First-principles data

| Crystal | Symmetry | Case | Theory | Remark | Result | measured |
|---|---|---|---|---|---|---|
| OH/H-terminated Si(100)-(2×1) (one of each per dimer, all OH on the same side of the row) after replacement of 2.5 OH per nm² by F | - | recoil ejection of F from the surface, 6.895 eV F recoil perpendicular to and away from the surface, site 0.60 Å below the outermost atom, 1 F–Si surface bond, cell area 1.18 nm², 0 K, one run | r²SCAN molecular dynamics | - | maximum restoring force F_max on F 3.86 eV/Å; F rise at F_max 0.45 angstrom; off-normal flight angle at the point of F escape 18 °; lateral kinetic energy of the F atom as it clears the surface 0.10 eV; lattice kinetic energy as the departing F atom clears the slab 0.30 eV; maximum slab-atom displacement d_max as the F clears the surface 1.23 angstrom | - |
| aq. reaction producing SiH3(OH) + SiH(OH)(OSiH3)2 from H2O + SiH(OSiH3)3 | - | in pure water, 1 M undissociated molecules, continuum solvation only | r²SCAN-D4/SMD//B3LYP-D4 | checked against only a few measurements | free energy of reaction ΔG_r (T = 25 °C) 5.9 kJ/mol | - |
| wurtzite AlN | P63mc | Mo on Al's site, charge +3 | HSE06 hybrid DFT | from a small supercell, whose images affect the defect strongly | on-site force constant of Mo along the softest direction 40.3 eV/Å²; intermediate principal on-site spring constant k_mid of molybdenum 48.7 eV/Å²; Mo self-force constant along the stiffest principal axis 48.8 eV/Å² | - |
| the gas-phase ion-pair formation e⁻ + Al(iPr) → Al⁺ + iPr⁻ + e⁻ | - | - | CCSD(T)//ωB97X-D3(BJ) | not checked against measurements | thermochemical threshold at 0 K 8.78 eV | - |
| clean Cu(111) vs. methylated amorphous SiO2 as a proxy for SiOCH, with Si-CH3 and OH densities of 2.8 and 1.4 nm⁻² | - | initial uptake of RuO4 after the inhibitor hexafluoroacetylacetone (enol) (100 Pa; a layer with a one-molecule gap in each cell wherever it stays), partial pressure of the precursor: 10 Pa | transition-state theory on optB88-vdW//r²SCAN+rVV10 (no better than guessing on published processes) | r2SCAN+rVV10 missed its lab check on sticking probabilities; first steps on ideal surfaces, not a film's selectivity; one patch of a glass that a learned potential made; the slab may have a lower form; this approach missed its lab check on selectivity; uptake on Cu(111) may be too high; uptake on SiOCH may be too low | lg of the substrate-to-substrate uptake rate ratio, Cu(111) divided by SiOCH, T = 150 °C 12.0; lg of the substrate-to-substrate uptake rate ratio, Cu(111) divided by SiOCH, T = 250 °C 10.5; lg of the substrate-to-substrate uptake rate ratio, Cu(111) divided by SiOCH, T = 350 °C 9.5 | - |
| adsorbate-free Rh (111) facet | - | surface Rh atom (bonded to H and 9 Rh, and to Si of the adsorbate; 0.1 Å above the adsorbate-free surface's top heavy atom; one of 2 alike) beside reacted SiH3 (split into SiH (on Rh) and 2 × H (on Rh)), adsorbed at an areal density of 1.01/nm² | r²SCAN on r²SCAN+rVV10 geometries | other products may be lower | net Bader charge of the rhodium atom in the ground state -0.32 e; final-state partial charge on Rh from Bader analysis, including the charge of the core hole -0.36 e | - |
| Rb2Au3Tl | Pmma | cell setting with a < b < c | r2SCAN meta-GGA | - | a 5.720 angstrom; b-axis length 6.834 angstrom; c-axis lattice parameter 9.122 angstrom | a = 5.66, b = 6.741, c = 9.044 Å (293 K, diffraction, on the paper's own axes) |
| gas-phase reaction Si(OiPr)4 + HF → SiF(OiPr)3 + iPrOH | - | - | ωB97M-V//PBE0-D3(BJ) | not checked against measurements | reaction enthalpy ΔH_r at T = 298 K -29.7 kJ/mol; Gibbs free energy of reaction at 298 K and 1 bar -48 kJ/mol; Gibbs free energy of reaction at 500 K and 1 bar -62 kJ/mol; Gibbs free energy of reaction at 700 K and 1 bar -76 kJ/mol | - |
| complex formed between MoF6 and Si(NH2)4 in the gas phase before they react to yield Mo(NH2)F5 and SiF(NH2)3 | - | singlet; second reactant: a molecular model of an amino group; surface modeled: silicon nitride | ωB97X-D3(BJ) | - | Mo-F bond length (bond that breaks during the reaction) 1.87 angstrom; bond order (Mayer) of the Mo–F bond broken on going from reactants to products 0.89; Si-N bond length (bond that breaks during the reaction) 1.82 angstrom; bond order (Mayer) of the Si–N bond broken on going from reactants to products 0.85; Mo-N internuclear distance for the bond formed in going from reactants to products 2.24 angstrom; bond order (Mayer) of the Mo–N bond formed on going from reactants to products 0.65 | - |
| N on O's site in a stack of orthorhombic Hf0.5Zr0.5O2 between W(001) electrodes with 6.0 more O per nm² | - | at interface 2, 1.3 Å away from the last atomic plane of the electrode, bonded to 1×Hf and 2×W, 7.5×10¹³ cm⁻² | LAK | one site in one model; only its sign was checked against measurements | change in n-type Schottky barrier height, ΔSBH_n (positive with rising EWF) 0.05 eV | - |
| the gas-phase dissociation CHBr3 → CBr3 + H | - | - | PBE0-D3(BJ)//ωB97X-D3(BJ) | not checked against measurements | bond cleavage energy at 0 K 3.78 eV | - |
| substitutional Sn at the Co site 0.2 Å below the Al/Co-terminated CoAl(110) surface | - | relaxed Sn position: off-site | rev-vdW-DF2 | metastable, as the impurity lies lower away from the site | Sn height above the topmost atoms of the clean surface 1.12 angstrom; off-center displacement of Sn 1.32 angstrom; shortest Sn–Al distance 2.81 angstrom; shortest Sn–Co distance 3.01 angstrom; QTAIM charge of Sn -0.40 e; max. host atom displacement 0.14 angstrom | - |
| gas-phase ion-pair formation e⁻ + SiF2(NHMe) → SiF(NHMe)⁺ + F⁻ + e⁻ | - | - | PBE0-D3(BJ)//ωB97X-D3(BJ) | not checked against measurements | thermochemical threshold at 0 K 10.19 eV | - |
| vacant O site near the interface of (001)-oriented monoclinic HfO2 on amorphous SiO2 | - | 6.0 Å into the amorphous SiO2 from interface 1, total charge 0, reaction: Si-Si + a free H atom → Si• + H-Si, or a bridge of H | HSE06 + transition-state theory with a kT/h prefactor | one path at one site in one model; not checked against measurements | log10 of the reverse-reaction rate per second with zero-point vibrational energy correction, 125 °C 6.8; log10 of the reverse-reaction rate per second with zero-point vibrational energy correction, 400 °C 9.5 | - |
| gaseous SOF3 | - | name: trifluorooxosulfur | ωB97M-V//ωB97X-D3(BJ) | - | F 2p AO contribution to the excess-electron MO (optimized anion) 47 %; O 2p AO contribution to the excess-electron MO (optimized anion) 18 %; S 3s AO contribution to the excess-electron MO (optimized anion) 16 %; S 3p AO contribution to the excess-electron MO (optimized anion) 15 %; root-mean-square radius of the excess electron's orbital at the optimized anion geometry 1.7 angstrom | - |
| dissociative electron attachment to gas-phase SiHCl2I yielding I⁻ and SiHCl2 | - | - | B2GP-PLYP-D3(BJ)//ωB97X-D3(BJ) | not checked against measurements | thermochemical threshold at 0 K 0.21 eV | - |
| conversion of [SbCl(OH)3]⁻ to [SbCl2(OH)2]⁻ in water that consumes one Cl⁻ and one H⁺ and releases one H2O | - | - | r²SCAN-D4/SMD//B3LYP-D4 with 12 explicit outer waters | not checked against measurements, and ωB97M-V/SMD's mean absolute error on binding constants is 1.8 log units | log K_eq at 25 °C 1.3 | - |
| gas-phase reaction CH3C(CH2)NCH2 → CH3CCH2 + CH2N | - | - | RPBE//PBE0-D3(BJ) | not checked against measurements | reaction enthalpy Δ_rH at T = 298 K 309.4 kJ/mol | - |
| bixbyite Y2O3 | - | point defect C_O | HSE06 hybrid DFT | the host's gap may be too narrow | transition level ε(+4/+2) measured from the VBM 2.63 eV; transition level ε(+4/+2) measured down from the CBM 3.02 eV; transition level ε(+2/0) measured from the VBM 3.11 eV; transition level ε(+2/0) measured down from the CBM 2.54 eV; transition level ε(0/-1) measured from the VBM 3.44 eV; transition level ε(0/-1) measured down from the CBM 2.21 eV | - |
| shorted Hf0.5Zr0.5O2 FeCAP (Pca21 phase, (001) orientation) with RhAl(110) on both sides | - | 8 cation planes thick, ordered alloy, CsCl-type RhAl strained to fit the film, abrupt single-domain model, polarization counted from cubic fluorite, polarized from bottom to top, with one O vacancy in the outermost layer at the bottom interface, one per 79 Å², neutral cell | r²SCAN+rVV10 | not checked against measurements | post-relaxation distance from the vacant lattice site to the closest Zr 2.04 angstrom; post-relaxation distance from the vacant lattice site to the closest Rh 1.69 angstrom; post-relaxation distance from the vacant lattice site to the closest O 2.41 angstrom; post-relaxation distance from the vacant lattice site to the closest Al 1.71 angstrom | - |
| gaseous Rh(CO)(CNMe) | - | name: carbonyl(methyl isocyanide)rhodium | PBE0-D3(BJ)//ωB97X-D3(BJ) | not checked against measurements; a ground state's spin is unsure | IP_ad 6.83 eV | - |
| Sr3Ti2O7 in the Ruddlesden-Popper structure with 1 substitutional Hf on the Ti sublattice per 2-formula-unit cell | - | stress-free, space group C2, the ideal Ruddlesden-Popper cell's axes a ≤ b | DFT-LDA | the same calculation in PBEsol on the r2SCAN+rVV10 structure missed its lab check; its symmetry isn't settled | electronic contribution to the permittivity along a 5.16; bb component of the electronic dielectric tensor 5.17; optical dielectric constant along the c axis 5.01 | - |
| HfO2 | P42/nmc | point defect Na_Hf | r2SCAN meta-GGA | - | shortest Na–O separation, defect charge -1 2.25 angstrom; off-center distance of the Na dopant, charge state -1 0.11 angstrom | - |
| N on O's site in amorphous InGaZnO4 of low density (5.53 g/cm³) | - | at an O site originally bonded to Ga at 1.90 Å, In at 2.25 Å, In at 2.25 Å, In at 2.32 Å, Fermi level at the conduction band minimum, against ½N2 and ½O2 | HISS | a learned potential made the glass; not checked against measurements, and a related check on crystals missed; one site in one model | E_f (q = +1) 5.99 eV; E_f (q = -1) 3.88 eV | - |